Calculated properties

## Sn5C4Ge in Cm
DFT-LDA results
DOS within ~0.2 eV of EF: 0.071 states/eV per atom

## tantalum gold silicide (Ta2AuSi) in P4/mmm, No. 123
HSEsol results
DOS within ~0.2 eV of EF: 0.367 states/eV per atom
avg. Fermi velocity vF: 5.577 10⁵ m/s

## nickel niobium telluride (NiNbTe) in P3m1, No. 156, on the lattice of NiSbTe
hybrid DFT (HSE06) results
DOS within ~0.2 eV of EF: 0.328 states/eV per atom
spin polarisation near the Fermi level: 87.00 %
maximum local spin moment: 0.738 μB

## Cu3Ag in Cmmm
DFT-LDA results
DOS within ~0.2 eV of EF: 0.284 states/eV per atom
avg. Fermi velocity vF: 9.940 10⁵ m/s

## zirconium aluminum carbide (Zr2AlC) in P6_3/mmc, No. 194, on the lattice of Ta2AlC
DFT (PBEsol) results
DOS within ~0.2 eV of EF: 0.707 states/eV per atom

## zirconium vanadium silicide (ZrVSi) in P4/nmm, No. 129
WC results
DOS within ~0.2 eV of EF: 0.493 states/eV per atom

## FePd2Cu in P4/mmm, +1.5% uniaxial strain along [001], other dimensions held
DFT (PBEsol) results
DOS within ~0.2 eV of EF: 0.679 states/eV per atom
avg. Fermi velocity vF: 4.483 10⁵ m/s
spin polarisation near the Fermi level: -49.47 %
maximum local spin moment: 3.022 μB
strain energy Es: 2.048 meV per atom
uniaxial stress (tension positive): 3.360 GPa

## HfAuCuIn in F-43m
DFT (r2SCAN) results
DOS within ~0.2 eV of EF: 0.312 states/eV per atom
avg. Fermi velocity vF: 7.636 10⁵ m/s
directionally averaged bare plasma frequency: 5.434 eV
direction-averaged ρλ: 13.84 10⁻¹⁶ Ω m²

## YPtAg in Cmcm
DFT (r2SCAN) results
DOS within ~0.2 eV of EF: 0.425 states/eV per atom
directionally averaged bare plasma frequency: 4.179 eV
direction-averaged ρλ: 18.34 10⁻¹⁶ Ω m²

## LaIrRh in Imma
HSEsol results
DOS within ~0.2 eV of EF: 0.301 states/eV per atom

## VRh intermetallic in P2/m, No. 10
HISS results
DOS within ~0.2 eV of EF: 0.256 states/eV per atom
polycrystalline shear modulus in the Voigt-Reuss-Hill approximation: 119.4 GPa
Young's modulus E in the Hill approximation: 312.3 GPa
Poisson's ratio (Voigt–Reuss–Hill average): 0.308
longitudinal sound speed in the polycrystalline material: 6.652 km/s
shear sound speed (polycrystalline): 3.504 km/s

## rock-salt HfN
LDA (VWN) results
DOS within ~0.2 eV of EF: 0.305 states/eV per atom
avg. Fermi velocity vF: 10.91 10⁵ m/s

## Nb2Ta intermetallic in C2/m, No. 12
hybrid DFT (HSE06) results
DOS within ~0.2 eV of EF: 1.198 states/eV per atom
avg. Fermi velocity vF: 5.413 10⁵ m/s
polycrystalline shear modulus in the Voigt-Reuss-Hill approximation: 44.18 GPa
Young's modulus E in the Hill approximation: 123.0 GPa
Poisson's ratio (Voigt–Reuss–Hill average): 0.392
longitudinal sound speed in the polycrystalline material: 4.678 km/s

## HfTaAl intermetallic in Ima2, No. 46, on the lattice of HfTaGa
rev-vdW-DF2 results
DOS within ~0.2 eV of EF: 0.480 states/eV per atom

## NbNiSn intermetallic in F-43m, No. 216
hybrid DFT (HSE06) results
DOS within ~0.2 eV of EF: 0.736 states/eV per atom
avg. Fermi velocity vF: 3.551 10⁵ m/s
polycrystalline shear modulus in the Voigt-Reuss-Hill approximation: 72.86 GPa
Young's modulus E in the Hill approximation: 189.8 GPa
elastic modulus C11: 259.8 GPa
elastic modulus C12: 110.2 GPa

## LaCu2Ge2 in I4/mmm
hybrid DFT (HSE06) results
DOS within ~0.2 eV of EF: 0.219 states/eV per atom

## titanium zinc gallium germanide (Ti3ZnGa3Ge2) in P-62m, No. 189, on the lattice of Sc3ZnGa3Ge2
OFR2 results
DOS within ~0.2 eV of EF: 0.806 states/eV per atom

## RhNiCd2 intermetallic in P4/mmm, No. 123
WC results
DOS within ~0.2 eV of EF: 0.382 states/eV per atom
avg. Fermi velocity vF: 4.882 10⁵ m/s

## SnSi3CGe3 in P3m1, No. 156
AM05 results
DOS within ~0.2 eV of EF: 0.056 states/eV per atom

## HfRu2Si2 in I4/mmm
DFT (PBEsol) results
DOS within ~0.2 eV of EF: 0.363 states/eV per atom
polycrystalline shear modulus in the Voigt-Reuss-Hill approximation: 83.48 GPa
Young's modulus E in the Hill approximation: 221.2 GPa
elastic modulus C11: 313.1 GPa
elastic modulus C12: 166.7 GPa
elastic modulus C13: 148.4 GPa

## W4NbC5 in Amm2
hybrid DFT (HSE06) results
DOS within ~0.2 eV of EF: 0.275 states/eV per atom

## zinc silicide (Zn4Si) in Im-3m, No. 229
DFT (r2SCAN) results
DOS within ~0.2 eV of EF: 0.292 states/eV per atom

## La2AsTe in R-3m, No. 166, +1% biaxial strain in the (11-20) plane, other dimensions held
DFT-LDA results
DOS within ~0.2 eV of EF: 0.393 states/eV per atom
avg. Fermi velocity vF: 6.183 10⁵ m/s
strain energy Es: 3.098 meV per atom
average in-plane normal stress (+ tensile, − compressive): 1.595 GPa

## iron boride (FeB) in Cmcm, No. 63, +6.75% shear strain between [100] and [001]
DFT-LDA results
DOS within ~0.2 eV of EF: 0.819 states/eV per atom
avg. Fermi velocity vF: 2.697 10⁵ m/s
spin polarisation near the Fermi level: -46.26 %
maximum local spin moment: 1.389 μB
strain energy Es: 25.76 meV per atom
τ: 16.10 GPa
expt.: unstrained FeB (Pnma): ordered moment 1.1 μB (for Fe, 4 K, magnetisation)

## iridium rhodium silicide (Ir5RhSi4) in C2/m, No. 12, +3.6% biaxial strain in the (001) plane, other dimensions held
DFT (r2SCAN) results
DOS within ~0.2 eV of EF: 0.232 states/eV per atom
strain energy Es: 63.91 meV per atom
average in-plane normal stress (+ tensile, − compressive): 18.42 GPa

## Cu2IrAg intermetallic in Pmmm, No. 47, on the lattice of Ru2IrAg
rev-vdW-DF2 results
DOS within ~0.2 eV of EF: 0.891 states/eV per atom
avg. Fermi velocity vF: 3.494 10⁵ m/s

## sodium palladium platinum hydride (Na4PdPtH4) in Cmmm, No. 65
optB88-vdW results
DOS within ~0.2 eV of EF: 0.061 states/eV per atom

## TiPt3 in I4/mmm
r2SCAN+D3(BJ) results
DOS within ~0.2 eV of EF: 0.532 states/eV per atom
avg. Fermi velocity vF: 3.680 10⁵ m/s

## strontium gallium oxide (Sr2GaO4) in I4/mmm, No. 139, on the lattice of Sr2AlO4
DFT (PBEsol) results
remark: doubtful: the average over energy may be far from the value at the Fermi level itself, and can even change the other way
DOS within ~0.2 eV of EF: 1.329 states/eV per atom

## molybdenum platinum selenide (MoPtSe4) in P-6m2, No. 187
LDA+SOC results
DOS within ~0.2 eV of EF: 0.527 states/eV per atom

## dysprosium tungsten oxide (DyWO4) in Cmmm, No. 65
PBEsol+U results
DOS within ~0.2 eV of EF: 0.164 states/eV per atom
spin polarisation near the Fermi level: -72.57 %
maximum local spin moment: 4.908 μB

## OsCuAl intermetallic in P4/nmm, No. 129
LDA (VWN) results
DOS within ~0.2 eV of EF: 0.514 states/eV per atom